Simulation summary

When a sheet of SnS (on the lattice of PbS) is calculated with vdW-DF2, the electron affinity (EA) is 3.3 eV. When monoclinic Al$_2$GaN$_4$Sc (Pm) (+4.5% equibiaxial strain in (010)) is calculated with PBEsol, the unit-cell parameter a is 5.370 Å, the lattice parameter b is 3.136 Å, the cell parameter along the c axis is 5.851 Å, the mass density is 3.787 g cm⁻³, the average nearest-neighbour interatomic distance is 1.960 Å and the shortest center-to-vertex distance in the Al coordination polyhedron is 1.931 Å. We ran HSE06@PBE on tetragonal GeN$_8$Si$_5$ (I$\bar{4}$) (+4.5% equibiaxial strain in (100)) and found that its calculated lowest direct bandgap is 4.777 eV. We ran PBEsol on orthorhombic BaO$_3$Ti (+2.4% equibiaxial strain in (001)) and found that its unit-cell parameter a is 4.056 Å, its lattice parameter b is 5.820 Å, its cell parameter along the c axis is 5.646 Å, its mass density is 5.810 g cm⁻³, its average nearest-neighbour interatomic distance is 2.070 Å and its shortest center-to-vertex distance in the O coordination polyhedron is 1.859 Å. When BaO3Ti (Amm2) is measured, a = 3.99, b = 5.669, c = 5.682 Å (diffraction, on the paper's own axes). When unstrained BaO3Ti (perovskite, P4mm) is measured, the density is 6.02 g/cm³. We ran SevenNet-0 (machine-learned potential) on Na3N (P6/mmm) and found that its volume is 21 Å3/atom. In experiments on Na3N (Pm-3m), the volume is 26.37 Å³/atom (293 K, diffraction). We ran PBE on monoclinic F$_3$Nb$_2$O$_2$ (C2/c) (+3% (001) biaxial strain, out-of-plane dimension fixed) (remark: doubtful) and found that its average DOS within approximately ±0.4 eV of the Fermi level is 0.400 states/eV per atom. We ran r²SCAN on MnP-type NiSi and found that its average DOS within approximately ±0.2 eV of the Fermi level is 0.244 states/eV per atom. We ran PBE0@PBE on trigonal Al$_2$Ga$_5$InS$_8$ (P3m1) (lattice parameters set to InGa$_5$Al$_2$Se$_8$ values) and found that its calculated lowest direct bandgap is 2.164 eV. We ran Stillinger-Weber (force field) on Cd8S7Se (P3m1) (+4.5% uniaxial strain along [1-100]) and found that its volume is 26 Å3/atom. When orthorhombic OsSSn (Pmn2$_1$) is calculated with PBEsol, the ΔH$_f$ is -0.2 eV per atom. We ran PBE on orthorhombic GeMgSb$_2$ (Pna2$_1$) (+0.5% equibiaxial strain in (001)) and found that its calculated lowest direct bandgap is 0.381 eV. We ran vdW-DF-C09 on a 2D slab of ClOV (ε$_{biax}$ = -1% in plane) and found that its E$_{vac}$ − E$_F$ is 5.2 eV. We ran PBE on rock-salt YAs (Fm-3m) and found that its bulk modulus B$_0$ is 77 GPa. We ran EAM (force field) on MgCu2-type W$_2$Zr (-2.4% equibiaxial strain in (001)) and found that its lowest zone-centre optic mode frequency (negative when imaginary) is 82.56 cm^-1. When tetragonal AlLa$_2$NiO$_6$ (P4/mmm) is calculated with PBE (remark: doubtful), the average DOS within approximately ±0.2 eV of the Fermi level is 0.100 states/eV per atom, the near-E$_F$ spin polarization is 0.85 % and the largest local spin magnetic moment μ$_{spin}$ is 0.175 Bohr magnetons. When RuNbO4 (Cmmm) is calculated with PBE+rVV10L, the magnetization M is 0.0 μ_B/atom. When orthorhombic Ba$_2$Si (Pnma) is calculated with PBE, the calculated E$_g$ is 0.0 eV. When trigonal GaLiS$_2$ (P$\bar{3}$m1) (+3% equibiaxial strain in (0001)) is calculated with HSE06, the calculated E$_g$ is 2.4 eV. In the lab, unstrained GaLiS2 (orthorhombic Pna21) shows a band gap of 4.15 eV (single crystal, optical absorption). We ran LAK on hexagonal MoN$_2$Zr (P$\bar{6}$m2) (lattice parameters set to HfZrN$_2$ values) and found that its average DOS within approximately ±0.2 eV of the Fermi level is 0.704 states/eV per atom and its Fermi-surface average of v$_F$ is 2.921 10⁵ m/s. When hexagonal Mg$_2$NbTe$_2$ (P6$_3$/mmc) (lattice parameters set to Mg$_2$SbTe$_2$ values) is calculated with PBE+D3(BJ) (remark: doubtful), the average DOS within approximately ±0.2 eV of the Fermi level is 1.693 states/eV per atom. We ran LDA on orthorhombic Al$_2$BGaN$_4$ (Pmm2) and found that its electron band mass is 0.40 m₀. When Sc2InN3 (C2/m) (+1.6% biaxial strain in the (001) plane) is calculated with PBE, the E$_{strain}$ is 6.029 meV atom⁻¹ and the mean in-plane normal stress in the tension-positive convention is 5.033 GPa. We ran PBEsol on monoclinic O$_4$TaV (P2$_1$/c) (lattice parameters set to TaNbO$_4$ values) and found that its average nearest-neighbour interatomic distance is 1.996 Å and its mean distance d$_{avg}$ of the 6 nearest atoms from the V site is 2.045 Å. We ran PBEsol on 2H-GeSi and found that its calculated E$_g$ is 0.3 eV. In the lab, Si0.5Ge0.5 (alloy, amorphous) shows an optical gap of 1.45 eV (film, hydrogenated a-Si,Ge:H, about 50 at.% Ge, glow discharge, Tauc plot).